DFT results

compound, space group, system, functional, mean atomic volume [Å³/atom], observed
SnPbCd2SeTe3, Pm, -, SevenNet-0 (machine-learned potential), 35, -
SrPbO₂, "Pmmn, #59", -, r2SCAN+rVV10, 21, -
BeP, C2/m, -, AM05, 15, -
Hf₂CN₄, "P3̄m1, #164", -, vdW-DF, 13, -
hexagonal Mn₃Ge, "P6₃/mmc, #194", "(112̄0) biaxial strain, ε = +1.2%", PBEsol, 12, -
Sn₄S₅, "I4/m, #87", "(110) biaxial strain, ε = -1.2%", LDA, 23, -
CaZn2Bi2, C2/m, -, SevenNet-l3i5 (machine-learned potential), 28, -
ZrNbMn₂, "P4/mmm, #123", -, rev-vdW-DF2, 15, -
Cu3Sn, P63/mmc, -1.5% biaxial strain in the (11-20) plane, PET-MAD-S 1.6 (machine-learned potential), 14, "unstrained Cu3Sn (Cmcm): volume = 14.28 Å³/atom (293 K, diffraction)"
LiNi, "R3̄m, #166", -, vdW-DF-C09, 12, -
LuAgO, "P4/nmm, #129", -, r2SCAN, 17, -
Ti₃MnAu₈, "Immm, #71", -, r2SCAN, 17, -
Ca2Si, Fm-3m, +1.5% uniaxial strain along [001], WC, 30, -
V₂Ag₃Au₅, "Amm2, #38", -, r2SCAN, 17, -
W₂GaC, "R3m, #160", "(0001) biaxial strain, ε = +1.2%", rMS-RPBEl, 13, -
Li2SnGeSe2S2, Fmm2, -, PET-OMAD-S (machine-learned potential), 21, -